DFT results

According to DFT-PBE, YPt2Si2 [P4/nmm] has a volume of 17.4 Å³ per atom.

According to SevenNet-l3i5+D3(BJ) (machine-learned potential), ScLaBiFeO6 [R3] has a volume of 12.9 Å³ per atom.

According to r2SCAN+rVV10, ZnSiN2 [P-6m2] (under 3 GPa) has a volume of 11.3 Å³ per atom.

At the PET-OMAD-S (machine-learned potential) level, ordered Al0.75Ga0.25Sb [P-43m] (-2% isotropic strain within the (001) plane) shows a volume of 28.4 Å³ per atom.

Experiment gives unstrained TiO (C2/m) a volume of 10.80 Å³/atom (diffraction). At the GFN1-xTB (tight binding) level, monoclinic TiO (+2% isotropic strain within the (001) plane) (remark: doubtful: it relaxed to a cell whose proportions differ from the given one's by over 8%) shows a volume of 11.0 Å³ per atom.

Measurements on Si (Fd-3m) find a volume of 20.02 Å³/atom (300 K, diffraction). At the DFT (LDA) level, c-Si shows a volume of 19.8 Å³ per atom.

In experiments on SiBr3 (C2/m), the volume is 33.76 Å³/atom (173 K, diffraction). At the rev-vdW-DF2 level, SiBr3 [C2/m] shows a volume of 33.1 Å³ per atom.

According to MACE-MPA-0+D3(BJ) (machine-learned potential), HfSSe [P3m1] has a volume of 22.7 Å³ per atom.